Ag3InAl2Se6 (space group I-4) | HSE06 | computed direct gap Eg,dir 1.795 eV
Mg2Sc2Pt3 (space group R-3m) | PET-OMAD-S (machine-learned potential) | B0 102 GPa
La2HfRh4Pb3 (space group P-4m2) | BEEF-vdW | formation energy per atom -0.4 eV per atom
Y4Ir3Au (space group P4/mmm), under 1.5 GPa pressure | PBEsol | volume 20 Å³ per atom
LiNbO3-type MgTiO3 (space group R3c), -2% equibiaxial strain in (0001) | r²SCAN | electron band mass 1.85 m_0
Ru6In5Sn (space group Cmmm), under biaxial strain of +2% in the (001) plane, other dimensions fixed | r²SCAN | computed electronic band gap 0.0 eV
K2NbBr4I2 (space group I4/mmm) | SOGGA | DOS within ~0.2 eV of EF 0.889 states/eV per atom
Ga2AlN3 (space group P3m1), +2% biaxial strain in the (0001) plane | PBEsol | computed electronic band gap 2.2 eV; vs expt.: Ga2AlN3 (alloy, P63mc): band gap 4.09 eV (film, photoluminescence peak)
TaHf7N4 (space group P3m1), +1.6% biaxial strain in the (0001) plane, other dimensions held | r²SCAN | DOS within ~0.4 eV of EF 0.516 states/eV per atom | total energy per atom referenced to zero strain 11.36 meV per atom | mean in-plane stress (negative in compression) 7.313 GPa
PdCo2PtIn2 (space group P3m1) | HLE17 | computed electronic band gap 0.0 eV
Ir3PtAl4 (space group R-3m) | PBEsol | formation energy per atom -0.9 eV per atom
Co5PdCu2 (space group R3m) | SevenNet-l3i5 (machine-learned potential) | volume 12 Å³ per atom
Ta3CuAu2Zn6 (space group Cmmm) | PBEsol | DOS within ~0.4 eV of EF 0.371 states/eV per atom | Hill-averaged shear modulus GH 58.32 GPa | E_VRH 155.7 GPa | polycrystalline Poisson's ratio ν (Hill average) 0.335 | longitudinal wave velocity of the polycrystalline aggregate 4.266 km s⁻¹ | transverse wave speed cT in a polycrystalline solid 2.127 km s⁻¹
Hf2VS6 (space group R-3), under 2 GPa pressure | r²SCAN+D3(BJ) | spin polarisation near the Fermi level 91.21 % | largest single-site spin moment (m_max) 1.210 Bohr magnetons
PdNb2Se6 (space group C2/m), -1% equibiaxial strain in (100) | HSE06+D3(BJ) | DOS within ~0.2 eV of EF 0.118 states/eV per atom
NbZrSTe3 (space group P3m1) | rVV10 | DOS within ~0.2 eV of EF 0.766 states/eV per atom | Hill-averaged shear modulus GH 20.27 GPa | E_VRH 50.76 GPa | elastic stiffness coefficient c11 82.84 GPa | elastic stiffness coefficient c12 21.41 GPa | elastic stiffness coefficient c13 16.59 GPa
MgPb2ZnS4 (space group I-4), under 4 GPa pressure | PBEsol | volume 21 Å³ per atom
CoNiSi2 (space group P21), +1.8% shear, axes [010] and [001] | rSCAN | DOS within ~0.2 eV of EF 0.389 states/eV per atom
LaCrO3 (space group R-3c), -3% biaxial strain in the (10-10) plane | PBEsol | magnetization M 0.0 μ_B/atom
ordered Hf0.2Zr0.8N (space group I4/mmm), +2.4% equibiaxial strain in (001) | HSE06 | computed electronic band gap 0.0 eV
FePdNi2N (space group P4/mmm) | r²SCAN | computed electronic band gap 0.0 eV
TaHf2S4Se2 (space group P3m1) | HSE06+D3(BJ) (remark: doubtful: it includes the strain energy of another functional's geometry) | formation energy per atom -1.4 eV per atom
Hg2Zn3S2Se3 (space group Imm2) | TASK | mh* (harmonic average over directions) 0.345 m_0
MgCoPtIn (space group P4/mmm) | PBEsol+DMFT | long-time d-shell moment in the paramagnet (maximum over sites) 0.320 Bohr magnetons | max. d-shell μ_inst 1.374 Bohr magnetons | quasiparticle mass enhancement 1.478